Q: What does LAK give for norsethite BaMgC2O6 (#166)?
A: The mean atomic volume is 12.2 Å^3/atom.
When it is measured, the volume is 12.21 Å³/atom (diffraction).

Q: What does DFT-PBEsol give for Ca4PSbO (#107) (+0.8% isotropic strain within the (001) plane)?
A: The mean atomic volume is 23.5 Å^3/atom.

Q: What does DFT-PBEsol give for LiHgSi12 (#191) (remark: doubtful: it relaxed to a cell whose proportions differ from the given one's by over 8%)?
A: The mean atomic volume is 24.8 Å^3/atom.

Task: estimate the PET-OMat-S (machine-learned potential) result for SnGe7 (#25).
Answer: mean atomic volume 25.5 Å^3/atom

Q: What does DFT-PBE give for WMoS6 (#51)?
A: The mean atomic volume is 32.8 Å^3/atom.

Q: What does SevenNet-0+D3(BJ) (machine-learned potential) give for Lu4InNbO10 (#9)?
A: The mean atomic volume is 15.2 Å^3/atom.

Task: estimate the DFT-PBEsol result for Ir3Ni5 (#35).
Answer: mean atomic volume 11.9 Å^3/atom

Q: What does DFT-PBE give for L10 TiGa (P4/mmm)?
A: The mean atomic volume is 15.7 Å^3/atom.

Task: estimate the revPBE+D3(BJ) result for MgSnS2 (P4/mmm).
Answer: mean atomic volume 20.8 Å^3/atom

Q: What does CHGNet 0.3.0 (machine-learned potential) give for MoWO5 (#107) (under 10 GPa pressure) (remark: doubtful: it relaxed to a cell whose proportions differ from the given one's by over 8%)?
A: The mean atomic volume is 15.6 Å^3/atom.

Q: What does PW91 give for Si2GeO6 (#21)?
A: The mean atomic volume is 14.9 Å^3/atom.

Q: What does DFT-PBEsol give for scheelite LaNbO4 (-1.5% isotropic strain within the (001) plane)?
A: The mean atomic volume is 13.6 Å^3/atom.
Measurements on unstrained LaNbO4 (C2/c) find a volume of 13.85 Å³/atom (diffraction).

Q: What does DFT-PBEsol give for NaYIr5Ag5 (#35)?
A: The mean atomic volume is 18.3 Å^3/atom.

Q: What does MACE-MPA-0 (machine-learned potential) give for L12 Fe3Ga (Pm-3m) (+1.5% biaxial strain in the (001) plane)?
A: The mean atomic volume is 12.3 Å^3/atom.
When unstrained Fe3Ga (Pm-3m) is measured, the volume is 12.45 Å³/atom (diffraction).

Task: estimate the DFT-PBE result for TiW3 (Ama2).
Answer: mean atomic volume 16.4 Å^3/atom

Q: What does PET-OMAD-S (machine-learned potential) give for TiNbN2 (#123) (-1.6% isotropic strain within the (001) plane)?
A: The mean atomic volume is 9.7 Å^3/atom.